[PET-MAD-S 1.6 (machine-learned potential)] Cd3AsP (space group Cmme, no. 67) (remark: without LO-TO splitting): highest Γ-point phonon frequency = 260 1/cm
[DFT-PBE] Cd2SnGeO6 (space group R3, no. 146), +0.5% biaxial strain in the (0001) plane: average volume per atom = 12 Å^3/atom
[DFT-r2SCAN] SiGeAs2O (space group P21): harmonic mean of the directional hole effective masses = 0.620 m₀
[SevenNet-l3i5 (machine-learned potential)] RhCoPt2 (space group C2/m), +2% uniaxial strain along [001]: strain-induced change in total energy = 3.317 meV atom⁻¹, uniaxial stress (tension positive) = 3.664 GPa
[PBE+U] TiSiO4 (space group Pmma, no. 51): average volume per atom = 21 Å^3/atom
[DFT-PBEsol] CoNiAl2 (space group Pm, no. 6), -0.8% biaxial strain in the (001) plane: electronic density of states near the Fermi level (within about 0.2 eV) = 0.645 states/eV per atom, spin polarization near the Fermi level = -12.53 %, largest local magnetic moment (spin contribution) = 0.487 μB, strain-induced change in total energy = 1.733 meV atom⁻¹, ⟨σ_∥⟩ (tension positive) = -2.791 GPa
[GFN1-xTB (tight binding)] BN (space group P-6m2, no. 187), -2.4% biaxial strain in the (0001) plane, other dimensions held (remark: without LO-TO splitting): highest Γ-point phonon frequency = 1405 1/cm [measured: unstrained BN (hexagonal, AA' stacking, P63/mmc): highest zone-centre phonon = 1367 cm⁻¹ (infrared spectroscopy)]
[DFT-r2SCAN] WSSe, two-dimensional crystal (remark: doubtful): ionization potential = 6.0 eV
[DFT-PBEsol] Mg2SSe (space group P-4m2, no. 115), -0.5% uniaxial strain along [110]: avg. transverse strain ε_T = 0.211 %
[PBE+D4] In3P2Sb (space group I-4m2), at 3 GPa (remark: doubtful: the gap is so narrow that the bands may be crossed or inverted): calculated bandgap energy = 0.1 eV
[DFT-PBEsol] FeCoGa2 (space group P4/mmm, no. 123), -3.6% uniaxial strain along [110]: magnetization M = 0.1 μB/atom
[DFT-PBE] SnSi2O6 (space group C222, no. 21), +1% uniaxial strain along [010]: strain-induced change in total energy = 0.258 meV atom⁻¹, uniaxial stress (tension positive) = 0.497 GPa
[DFT-PBEsol] Cu2InAlO4 (space group P-3m1, no. 164): isotropic shear modulus μ (Hill approximation) = 49.76 GPa, modulus of elasticity (Hill average) = 134.7 GPa, elastic stiffness constant C11 = 207.2 GPa, elastic stiffness constant C12 = 90.23 GPa, elastic stiffness constant C13 = 107.0 GPa
[DFT-PBE] Ni6GeSi (space group P4/mmm), +2% uniaxial strain along [001]: avg. transverse strain ε_T = -0.648 %
[revPBE] WS2, two-dimensional crystal, +2% biaxial strain in its plane (remark: without LO-TO splitting): highest Γ-point phonon frequency = 412 1/cm
[DFT-PBEsol] HfWO4 (space group P4/mmm, no. 123), +2% biaxial strain in the (110) plane: out-of-plane strain normal to (110) = -1.295 %
[PET-OMat-S (machine-learned potential)] TaWNb (space group P3m1, no. 156): lowest Γ-point phonon frequency excluding acoustic modes (imaginary reported as negative) = 75.97 1/cm
[SevenNet-0 (machine-learned potential)] Ti2Ta2NbNi5 (space group P4/mmm, no. 123): average volume per atom = 14 Å^3/atom
[DFT (LDA)] InGaAl2O6 (space group Cm, no. 8), +3% biaxial strain in the (010) plane, other dimensions held: harmonic mean of the directional hole effective masses = 3.073 m₀
[PW91] IrNi7Si8 (space group Cm, no. 8), at 2 GPa: electronic density of states near the Fermi level (within about 0.4 eV) = 0.283 states/eV per atom
[WC] Li2TaSe2 (space group P-4m2, no. 115) (remark: without LO-TO splitting): highest Γ-point phonon frequency = 520 1/cm
[GFN1-xTB (tight binding)] wurtzite GaN (space group P63mc), at 16 GPa: average volume per atom = 11 Å^3/atom [measured: GaN (P63mc) at ambient pressure: volume = 11.52 Å³/atom (diffraction)]
[DFT-PBEsol] Ba2ZnMoO6 (space group Fm-3m), at 16 GPa: average volume per atom = 12 Å^3/atom
[DFT (LDA)] luzonite-type In3GaAs4 (space group P-43m, no. 215), -3% uniaxial strain along [110]: calculated bandgap energy = 0.0 eV [measured: unstrained In3GaAs4 (alloy, F-43m): band gap = 0.57 eV (13 K, photoluminescence)]